Compound & Symmetry & Case & experiment & Theory & Remark & Highest-frequency Γ mode without LO–TO splitting [cm⁻¹] \\
\hline
full-Heusler LiIrGa2 & - & - & - & DFT-PBEsol & without LO-TO splitting & 384 \\
rhombohedral RuMo & R-3m & in the RuRh lattice & - & DFT-PBEsol & without LO-TO splitting & 206 \\
cubic SrF2 & Fm-3m & -0.75% biaxial strain in the (110) plane & unstrained SrF2 (fluorite, Fm-3m): highest zone-centre phonon = 383 cm⁻¹ (300 K) & DFT-PBEsol & without LO-TO splitting & 292 \\
zinc-blende SiGe & - & (001) in-plane biaxial strain of -2.4%, no out-of-plane cell relaxation & Si0.5Ge0.5 (diamond-type random alloy, Fd-3m): highest zone-centre phonon = 490 cm⁻¹ (film, 300 K, Raman scattering) & Tersoff (force field) & without LO-TO splitting & 478 \\